Simulation summary

compound & space group & system & measured & method & remark & result \\
\hline
BiSbSeTe$_2$ & - & nanosheet & - & GGA-PBEsol & - & lattice parameter a 4.208 angstrom; b 7.303 angstrom; separation of the outermost nuclei along the surface normal 7.155 angstrom \\
FeCoPtNi & P4mm & (110)-oriented surface, t$_{film}$ = 3.7 Å & - & GGA-PBE & - & E$_{vac}$ − E$_F$ 4.76 eV \\
Si$_3$C$_2$Ge & Imm2 & point defect P$_{\mathrm{C}}$, 10% P doping & - & r²SCAN & - & density of states within about 0.4 eV of the Fermi energy 0.105 states/eV per atom \\
GaSb & - & (10-10) thin film, film thickness ~8 Å & - & GLLB-SC & - & calculated minimum vertical band gap 1.085 eV \\
CsRbHfF$_6$ & P3m1 & - & - & HSE06 & - & calculated band-gap energy 9.24 eV \\
Fe2AsI & P4mm & sheet, 2 layers & - & PBE+D3(BJ) & doubtful & E$_{vac}$ − E$_F$ 5.15 eV \\
In$_2$GaAs$_3$ & I-4m2 & (100)-oriented surface, t$_{film}$ = 4.2 Å & - & LDA & doubtful: it includes the strain energy of another functional's geometry & specific surface energy 0.57 J/m² \\
Hf$_2$TiC$_3$ & P-3m1 & point defect N$_{\mathrm{C}}$ (next to 3 Hf and 3 Ti), 1/12 substitution & - & PET-OMat-S (machine-learned potential) & - & substitution energy E$_{sub}$ -2.24 eV \\
LuInAl2O6 & R3 & - & - & SevenNet-l3i5 (machine-learned potential) & - & volume per atom 10.5 A^3/atom \\
Ga$_4$TeSe$_3$ & P3m1 & neutral point defect V$_{\mathrm{Te}}$, 32 atoms per supercell, pure elements as reference & - & PET-OMat-S (machine-learned potential) & doubtful: it includes the strain energy of another functional's geometry & ΔE$_f$ 1.52 eV \\
hexagonal Mg₄AsBr₄Cl & P6̄ & - & - & LDA & - & mixing enthalpy with respect to P-62m Mg$_4$AsCl$_5$ and P-62m Mg$_4$AsBr$_5$ -4.435 meV per atom; m$_h$* (harmonic average over directions) 1.775 m0; G$_H$ 9.48 GPa; VRH-averaged elastic modulus E 26.23 GPa; largest normal-mode wavenumber at the simulation cell's Brillouin-zone center 333.7 cm-1; Voigt-Reuss-Hill Poisson ratio ν$_{VRH}$ 0.384 \\
Pt3Pd2 & R-3m & (10-11) surface, 9.5 Å film & - & GGA-PBE & - & E$_{vac}$ − E$_F$ 5.27 eV \\
MgMnGe & P4/nmm & (001) surface, 19.3 Å film & - & GGA-PBEsol & - & E$_{vac}$ − E$_F$ 3.57 eV \\
CdTeMoO$_6$ & P-42$_1$m & nanosheet, 2-layer stack & - & LDA & - & VBM depth below vacuum 8.33 eV \\
marcasite-type RuSb$_2$ & - & - & volume = 21.05 Å³/atom (diffraction) & PET-MAD-S 1.6 (machine-learned potential) & - & volume per atom 21.6 A^3/atom \\
zinc-blende GaN & F-43m & (110) surface, 11.2 Å film & - & PET-OMat-S (machine-learned potential) & - & specific surface energy 1.74 J/m² \\
Ta2W2S5Se3 & Cm & neutral S-on-Se antisite (site 1 of 3), 24-atom cell & - & optB88-vdW & - & density of states within about 0.4 eV of the Fermi energy 0.434 states/eV per atom \\
Ta$_4$NbC$_5$ & R-3m & neutral point defect V$_{\mathrm{C}}$ (site 1 of 3), cell size N$_{atoms}$ = 40 & - & r²SCAN & - & density of states within about 0.4 eV of the Fermi energy 0.321 states/eV per atom \\
HfSSe & C2/m & nanosheet, 3-layer stack & - & r2SCAN+rVV10 & - & m$_h$* (harmonic average over directions) 0.226 m0 \\
Cu2NCl & C2 & - & - & GGA-PBEsol & - & Fermi-surface average of v$_F$ 2.260 10⁵ m/s \\
WS2 & P63/mmc & sheet, 2 layers & WS2 (R3m): electron affinity = 3.62 eV (film, 1 layer, inverse photoemission with UPS) & rVV10 & - & EA 4.10 eV \\
HfMoN$_2$ & P-6m2 & (11-20)-oriented surface, t$_{film}$ = 5.5 Å & - & MACE-MPA-0 (machine-learned potential) & - & specific surface energy 1.10 J/m² \\
LaTiAl$_4$ & P6/mmm & (11-20)-oriented surface, t$_{film}$ = 6.7 Å & - & GGA-PBEsol & - & specific surface energy 1.26 J/m² \\
Mo$_2$NbReS$_8$ & - & nanosheet & - & HSEsol & - & VBM depth below vacuum 6.39 eV \\
MoN & P63/mmc & Bi substituting for Mo (site 2 of 2), 1 in 16 & - & RPBE & doubtful: it includes the strain energy of another functional's geometry & substitution energy E$_{sub}$ 5.65 eV \\
Al$_2$NP & R3m & (11-20)-oriented surface, t$_{film}$ = 8.6 Å & - & HSE06 & - & VBM depth below vacuum 5.42 eV \\
Mn$_2$Al$_5$ & P4/mbm & (100)-oriented surface, t$_{film}$ = 8.8 Å & - & GGA-PBE & - & average nearest-neighbor distance 2.589 angstrom; distance between the top and bottom atomic planes of the slab 8.311 angstrom; minimum distance between any two atoms 2.548 angstrom \\
Na2Re2AsP & P4mm & S substituting for P, under +3% of biaxial strain in the (001) plane, 1 in 4 & - & GGA-PBE & - & density of states within about 0.4 eV of the Fermi energy 0.537 states/eV per atom \\
LaCuO$_2$ & - & (11-20) thin film, film thickness ~8 Å & - & PBEsol+D3(BJ) & - & calculated minimum vertical band gap 2.258 eV \\
Al$_2$InGaO$_6$ & R3 & neutral point defect In$_{\mathrm{Al}}$ (site 1 of 2), 40 atoms per supercell, pure elements as reference & - & LAK & doubtful: it includes the strain energy of another functional's geometry & ΔE$_f$ 4.90 eV \\
Hf$_2$TiCN$_2$ & P-3m1 & - & - & PET-OMat-S (machine-learned potential) & - & G$_H$ 163.5 GPa; VRH-averaged elastic modulus E 401.4 GPa; C$_{11}$ 458.6 GPa; C$_{12}$ 137.2 GPa; C$_{13}$ 142.2 GPa; C$_{33}$ 449.3 GPa \\
Cs$_2$SnBrCl$_2$I$_3$ & Cm & - & - & PET-OMAD-S (machine-learned potential) & - & E$_f$ -1.28 eV per atom \\